Calculated properties

hexagonal Rh3YB2 in No. 191 by DFT (r2SCAN) (remark: without LO-TO splitting) → highest phonon wavenumber at q = 0 (without LO–TO splitting) 588 cm⁻¹
NdAlGe2O7 in P21/c by DFT (r2SCAN) (remark: without LO-TO splitting) → highest phonon wavenumber at q = 0 (without LO–TO splitting) 931 cm⁻¹
rhombohedral AgBa2O2F in No. 166 by DFT (r2SCAN) (remark: without LO-TO splitting) → highest phonon wavenumber at q = 0 (without LO–TO splitting) 535 cm⁻¹
Na2UBr6 in P-3m1 by r2SCAN+U (remark: without LO-TO splitting) → highest phonon wavenumber at q = 0 (without LO–TO splitting) 201 cm⁻¹
Heusler AlZrPd2 by DFT (r2SCAN) (remark: has imaginary modes; without LO-TO splitting) → highest phonon wavenumber at q = 0 (without LO–TO splitting) 242 cm⁻¹
YCr2Si2 in I4/mmm by DFT (r2SCAN) (remark: without LO-TO splitting) → highest phonon wavenumber at q = 0 (without LO–TO splitting) 400 cm⁻¹
rocksalt caesium bromide by r2SCAN+rVV10 (remark: without LO-TO splitting) → highest phonon wavenumber at q = 0 (without LO–TO splitting) 81 cm⁻¹; vs experiment: CsBr (Pm-3m): highest zone-centre phonon 76.39 cm⁻¹ (measured phonon dispersion)
GaAl2Sb3 in Cc by r2SCAN+rVV10 (remark: without LO-TO splitting) → highest phonon wavenumber at q = 0 (without LO–TO splitting) 324 cm⁻¹
orthorhombic Cu3GeO4 in No. 31 by PBEsol+U (remark: without LO-TO splitting) → highest phonon wavenumber at q = 0 (without LO–TO splitting) 733 cm⁻¹
orthorhombic C4H14F5N2Sc in No. 72 by r2SCAN+rVV10 (remark: without LO-TO splitting) → highest phonon wavenumber at q = 0 (without LO–TO splitting) 3486 cm⁻¹
BaMgSe2 in Pnma by r2SCAN+rVV10 (remark: without LO-TO splitting) → highest phonon wavenumber at q = 0 (without LO–TO splitting) 312 cm⁻¹
cubic FeCuF6 in No. 225 by r2SCAN+U (remark: has imaginary modes; without LO-TO splitting) → highest phonon wavenumber at q = 0 (without LO–TO splitting) 608 cm⁻¹
rhombohedral GaScZn3O6 in No. 160 by DFT (r2SCAN) (remark: without LO-TO splitting) → highest phonon wavenumber at q = 0 (without LO–TO splitting) 655 cm⁻¹
monoclinic CsZn4BO11P2 in No. 11 by DFT (r2SCAN) (remark: without LO-TO splitting) → highest phonon wavenumber at q = 0 (without LO–TO splitting) 1322 cm⁻¹
pyrargyrite (silver orthothioantimonite) in No. 161 by DFT (r2SCAN) (remark: without LO-TO splitting) → highest phonon wavenumber at q = 0 (without LO–TO splitting) 335 cm⁻¹; vs experiment: highest zone-centre phonon 322 cm⁻¹ (powder, 77 K, infrared absorption)
orthorhombic Y3Ge4 in No. 63 by DFT (r2SCAN) (remark: has imaginary modes; without LO-TO splitting) → highest phonon wavenumber at q = 0 (without LO–TO splitting) 222 cm⁻¹